Computed values

La₂Rh₄ZnGa₃ (space group P4̄m2, tetragonal) by DFT-r2SCAN => volume 18.7 Å³ per atom
Y₂NiPtAl₄ (space group Amm2, orthorhombic) by DFT-r2SCAN => volume 18.5 Å³ per atom
Y4Ir2Zn (space group R-3m) by DFT-r2SCAN => volume 23.0 Å³ per atom
Mg4Mo3O12 (space group Pnma) by r²SCAN+U => volume 12.2 Å³ per atom
BaAl₄O₇ (space group Pnma, orthorhombic) by DFT-r2SCAN => volume 13.5 Å³ per atom
La₂GaSn (space group Amm2, orthorhombic) by DFT-r2SCAN => volume 30.4 Å³ per atom
Cs₇Co₄F₁₅ (space group P2₁/c, monoclinic) by r²SCAN+U => volume 19.3 Å³ per atom
SrLa₂Co₃O₉ (space group C2/c, monoclinic) by r²SCAN+U => volume 11.7 Å³ per atom
Na3TlIn2Br6 (space group C2/m) by r²SCAN+rVV10 => volume 30.3 Å³ per atom
Pt₃Sn₂Sb (space group Cmcm, orthorhombic) by DFT-r2SCAN => volume 20.4 Å³ per atom
MgIr2Ge (space group Cmcm) by DFT-r2SCAN => volume 14.9 Å³ per atom
Zr₆Cr₇ (space group C2/m, monoclinic) by DFT-r2SCAN => volume 18.2 Å³ per atom
SbF3 (space group Pnma) by r²SCAN+rVV10 => volume 15.2 Å³ per atom [expt.: SbF3 (Ama2): volume 16.76 Å³/atom (diffraction)]
Gd₂Fe₁₂P₇ (space group Pm, monoclinic) by DFT-r2SCAN => volume 13.0 Å³ per atom
YCu₃Ga₂ (space group Cmmm, orthorhombic) by DFT-r2SCAN => volume 15.4 Å³ per atom
RbHSO4 (space group Pc) by DFT-r2SCAN => volume 14.9 Å³ per atom [expt.: RbHSO4 (P21/c): volume 15.04 Å³/atom (diffraction)]
K₃Tb₂DyO₆ (space group C2/m, monoclinic) by DFT-r2SCAN => volume 16.1 Å³ per atom
Cs₅IF₄ (space group C2/m, monoclinic) by r²SCAN+rVV10 => volume 32.1 Å³ per atom
Tl₃Cu₂NiBr₉ (space group P3̄m1, trigonal) by r²SCAN+U+rVV10 => volume 26.1 Å³ per atom
HfZr₂Sn₂ (space group P4/mbm, tetragonal) by DFT-r2SCAN => volume 22.6 Å³ per atom
LaY3Mg (space group C2/m) by DFT-r2SCAN => volume 32.5 Å³ per atom
BaCuTiSe3 (space group Cmcm) by DFT-r2SCAN => volume 23.3 Å³ per atom
BiIrS (space group P2₁/c, monoclinic) by DFT-r2SCAN => volume 20.5 Å³ per atom
Ba2Au4SnGe3 (space group P-4m2) by DFT-r2SCAN => volume 23.6 Å³ per atom
CaNi4Zn8 (space group I4/mmm) by DFT-r2SCAN => volume 13.8 Å³ per atom
Y₂Zr₃Ni₂ (space group C2/m, monoclinic) by DFT-r2SCAN => volume 21.8 Å³ per atom
(O₂)ZrF₅ (space group Cmmm, orthorhombic) by r²SCAN+rVV10 => volume 13.9 Å³ per atom
Pd3Pt3B2 (space group Cmcm) by DFT-r2SCAN => volume 13.4 Å³ per atom
C10H8O3 (space group P-1) by r²SCAN+rVV10 => volume 8.9 Å³ per atom [expt.: volume 9.36 Å³/atom (100 K, diffraction)]
Tl₂LaCeSe₄ (space group P2/m, monoclinic) by r²SCAN+rVV10 => volume 31.4 Å³ per atom
HfAu4Zn3 (space group P4/mmm) by DFT-r2SCAN => volume 16.7 Å³ per atom
Mn₄FeCo₁₀Si₅ (space group R3̄m, rhombohedral) by DFT-r2SCAN => volume 10.9 Å³ per atom